DFT results

Task: estimate the PBEsol result for orthorhombic Pb₂Cs₂Cl₃I₃ [Pmm2] (at 0.5 GPa).
Answer: CBM effective mass 0.25 mₑ

Q: What does PBEsol give for orthorhombic Cu₂NiIr₂Ru₃ [C222]?
A: The density of states within about 0.2 eV of the Fermi energy is 1.201 states/eV per atom.

Q: What does PBE give for orthorhombic Pd₃Fe₂Mn [Pmmm] (on the lattice of MnFe2Ni3)?
A: The calculated Eg is 0.00 eV.

Q: What does PBE give for orthorhombic PbAg₂GeS₄ [Aem2] (remark: doubtful: it includes the strain energy of another functional's geometry)?
A: The total-energy difference E − E(ordered I4̄) is 69.72 meV per atom.

Q: What does MACE-MPA-0 (machine-learned potential) give for HfZrN2 [C2/m] (+1.6% biaxial strain in the (010) plane)?
A: The mean atomic volume is 12.2 Å^3/atom.

Task: estimate the PET-OMAD-S (machine-learned potential) result for GaAl6BN8 [P-42m] (remark: without LO-TO splitting).
Answer: highest Γ-point phonon frequency 869 cm^-1

Q: What does MS2 give for a nanosheet of vanadium(IV) selenide (VSe₂) (on the lattice of NbSe2)?
A: The ionisation energy is 5.95 eV.

Q: What does PBEsol give for rhombohedral CdCaC₂O₆ [R3̄] (+1.5% biaxial strain in the (10-10) plane, other dimensions held)?
A: The calculated smallest direct gap is 4.126 eV.

Task: estimate the PBEsol result for trigonal ordered In₀.₅Ga₀.₅P [P3m1] (+3.6% shear strain between [1-100] and [11-20]) (remark: without LO-TO splitting).
Answer: highest Γ-point phonon frequency 353 cm^-1
In the lab, unstrained In0.5Ga0.5P (alloy, F-43m) shows a highest zone-centre phonon of 372 cm⁻¹ (infrared transmission).

Q: What does LDA give for tetragonal AlSc₂InN₄ [P4̄m2] (-0.75% biaxial strain in the (001) plane)?
A: The mean atomic volume is 13.2 Å^3/atom.

Q: What does PBE give for orthorhombic TiHfN [Pmn2₁] (+1.6% uniaxial strain along [010])?
A: The density of states within about 0.2 eV of the Fermi energy is 0.480 states/eV per atom.

Q: What does HSE03 give for monoclinic Zn₂Pb₃SeTe₄ [C2/m]?
A: The calculated Eg is 0.66 eV.

Task: estimate the PBE result for orthorhombic AgCoV [Imm2] (+1.5% biaxial strain in the (001) plane) (remark: doubtful).
Answer: mean atomic volume 14.1 Å^3/atom

Q: What does GFN1-xTB (tight binding) give for BiSe [P21/c] (remark: doubtful: it relaxed to a cell whose proportions differ from the given one's by over 8%)?
A: The total-energy difference E − E_P3̄m1 is 115.2 meV per atom.

Task: estimate the PET-MAD-S 1.6+D3(BJ) (machine-learned potential) result for orthorhombic AlB₅N₆ [Amm2].
Answer: E_f -1.16 eV per atom

Q: What does LDA give for trigonal ordered Hf₀.₂Ti₀.₈Se₂ [P3̄m1] (-3.6% biaxial strain in the (0001) plane)?
A: The density of states within about 0.4 eV of the Fermi energy is 0.338 states/eV per atom.

Q: What does PBEsol give for cubic Sn₂CaSrO₆ [Fm3̄m] (remark: doubtful)?
A: The hole effective mass mh* harmonically averaged over directions is 0.983 mₑ.

Q: What does PBEsol give for cubic AlCu₂Ag [F4̄3m]?
A: The lowest optical phonon frequency at Γ (imaginary shown as negative) is 137.0 cm^-1.

Q: What does PET-OMat-S+D3(BJ) (machine-learned potential) give for KCuH3 [I4/mcm] (-1.2% uniaxial strain along [110]) (remark: doubtful: the cells may differ in a second way, such as a distortion that only some of them made, so their differences needn't come from the stated change; without LO-TO splitting)?
A: The highest Γ-point phonon frequency is 1534 cm^-1.

Q: What does LDA give for trigonal Co₈Ta₃Al [P3m1]?
A: The calculated Eg is 0.00 eV.

Q: What does PW91 give for trigonal ordered Mo₀.₅W₀.₅N [P3m1] (remark: doubtful: it includes the strain energy of another functional's geometry)?
A: The energy difference ΔE with respect to the P6̄m2 arrangement having 12% dissimilar-atom pairs is -1.342 meV per atom.

Task: estimate the PBE result for scheelite-type NaO₄I (+1.5% biaxial strain in the (001) plane).
Answer: out-of-plane strain ε⊥ for the (001) orientation -1.338 %

Q: What does PBEsol give for monoclinic In₂Ag₃Ni₃ [Pm]?
A: The E_f is 0.02 eV per atom.

Q: What does PBE+U give for orthorhombic FeSmSr₂O₅ [Cmc2₁]?
A: The mean atomic volume is 16.6 Å^3/atom.

Q: What does revPBE give for orthorhombic K₅PS₄Cl₂ [Amm2] (on the lattice of Ag5PS4Cl2)?
A: The CBM effective mass is 1.10 mₑ.

Q: What does PBEsol give for triclinic Sn₃Ge₃Si₆N₁₆ [P1] (-1.5% biaxial strain in the (010) plane)?
A: The mean atomic volume is 12.2 Å^3/atom.

Q: What does PBE give for Cr6InP4 [P-6m2]?
A: The mean atomic volume is 12.8 Å^3/atom.

Q: What does r2SCAN give for orthorhombic SnTaS₄ [Cmmm] (remark: doubtful: it includes the strain energy of another functional's geometry)?
A: The E_f is -0.69 eV per atom.

Task: estimate the HSE03 result for tetragonal MnTiSr₂O₆ [P4/mmm] (remark: not the ground state).
Answer: net magnetic moment μ 0.30 μB per atom

Q: What does PBEsol give for monoclinic Mo₄NbTi [P2/m] (at 6 GPa)?
A: The calculated Eg is 0.00 eV.

Q: What does PET-OMAD-S (machine-learned potential) give for monoclinic AlIn₅Sb₄As₂ [Cm]?
A: The G_Hill is 21.09 GPa, the polycrystalline Young's modulus (Hill) is 54.81 GPa, the VRH Poisson's ratio is 0.299, the empirically predicted hardness HV is 3.185 GPa, the longitudinal wave speed cL in a polycrystal is 3.670 km/s and the isotropic aggregate VS is 1.965 km/s.

Q: What does PBE give for RuCo2NiSi8 [Cm] (+0.75% shear strain between [010] and [001])?
A: The nearest-neighbor distance averaged over all atoms is 2.328 Å, the distance from nickel to the closest atom in its first coordination shell is 2.346 Å and the distance from nickel to the furthest atom in its first coordination sphere is 2.394 Å.